Calculated properties

Fe4Co (space group I4/mmm), (001) surface, 14.3 Å film by GGA-PBE => work function Φ 3.9 eV
ordered Mg0.25Cd0.5Zn0.25O (space group P3m1), Li replacing Cd (site 1 of 2), on 1 of 8 sublattice sites by GGA-PBE (remark: doubtful: the moment doesn't fit the electron count, so bands are partly filled on this k-mesh) => total spin moment per cell 0.556 μB, largest local spin magnetic moment μ_spin 0.092 μB
wurtzite magnesium telluride(10-10) (space group P6_3mc), t_film = 4.0 Å by LDA => electron affinity (EA) 3.2 eV
Sn3S2Se (space group P-3m1), neutral antisite S on the Se sublattice, 24-atom supercell, referenced to the pure elements by PET-OMAD-S (machine-learned potential) => defect formation energy 0.0 eV
Hf4CN2 (space group I4/mmm), (100) surface, 11.2 Å film by LDA => average distance from each atom to its closest neighbor 2.190 angstrom, geometric slab thickness excluding atomic radii 9.066 angstrom, minimum nearest-neighbour distance 2.137 angstrom
ordered Sn0.25Ge0.75 (space group P3m1) by r²SCAN => electronic density of states near the Fermi level (within about 0.4 eV) 0.076 states/eV per atom
AlBN2(11-20) (space group P3m1), t_film = 7.1 Å by GGA-PBEsol => VBM depth below vacuum 5.0 eV
WVSe4, sheet by GGA-PBE => net magnetization 0.1 μB/atom
K5Ba2Sb3(100) (space group I4/mmm), t_film = 8.7 Å by GGA-PBEsol => surface formation energy 0.3 J/m2
3C-carborundum, neutral H interstitial, 54-atom supercell by PBEsol+D3(BJ) => calculated widest gap in the density of states around E_F 1.198 eV, calculated HOMO-LUMO energy gap ΔE_HL 0.000 eV [experiment: undoped SiC (3C, F-43m): band gap = 2.36 eV (approximate)]
Ti3Pt3Ge2Si(11-20) (space group P3m1), t_film = 8.4 Å by GGA-PBE => average distance from each atom to its closest neighbor 2.510 angstrom, geometric slab thickness excluding atomic radii 6.598 angstrom, minimum nearest-neighbour distance 2.425 angstrom
ordered BeZn0.5Cd1.5Te3 (space group P1) by GGA-PBE (remark: doubtful: it includes the strain energy of another functional's geometry) => formation energy referenced to the Imm2 phases of BeZn2Te3 and BeCd2Te3 4.152 meV/atom
MoTaV2O8 (space group Cm) by r²SCAN => net magnetization 0.4 μB/atom
Zr5Al2C3 (space group C2/m), neutral Al monovacancy, 30-atom supercell, referenced to the pure elements by PET-OMat-S (machine-learned potential) => defect formation energy 2.2 eV
aluminium nitride (space group F-43m), Se replacing N, on 1 of 27 sublattice sites by GGA-PBEsol (remark: doubtful) => total spin moment per cell 0.333 μB, largest local spin magnetic moment μ_spin 0.002 μB
beta-Si3N4 (space group P63/m) by WC (remark: doubtful: it includes the strain energy of another functional's geometry) => enthalpy of formation -1.2 eV atom⁻¹ [experiment: formation enthalpy = -828 kJ/mol (powder, 298.15 K, fluorine combustion calorimetry)]